Computed values

V$_2$MoO$_8$ (Cmm2) | PBEsol | volume: 13 Å³ per atom [experiment: volume 13.18 Å³/atom (diffraction)]
Ti$_5$VAg$_8$ (Cmmm), -2.4% biaxial strain parallel to (001) | PBEsol (remark: not the ground state) | volume: 16 Å³ per atom
HfPo (P6$_3$/mmc) | WC | lowest optical phonon at the zone centre (negative if imaginary): 71.37 cm⁻¹
CdMn$_3$Se$_2$Te$_2$ (R3m), pressurized to 1 GPa | PBEsol (remark: not the ground state) | volume: 28 Å³ per atom
Co2VSi2 (I4/mmm), on the lattice of Co2ZrSi2 | HSE06 | bulk modulus: 134 GPa
Sr$_2$Ba$_2$Mg$_2$P$_2$BiSb (Cm) | BLYP (remark: doubtful) | mean electron mass: 0.20 electron masses
Sn5Mg2Se3Te4 (Imm2) | PBEsol | density: 5.952 g/cm³ | mean distance to the nearest neighbour: 2.953 Å | lattice constant a: 4.259 Å | lattice constant b: 6.101 Å | lattice constant c: 29.84 Å | mean distance from the Mg site to its 6 nearest neighbours: 2.931 Å
Ru7Rh (P-6m2) | WC | density of states within about 0.2 eV of the Fermi level: 0.816 states/eV per atom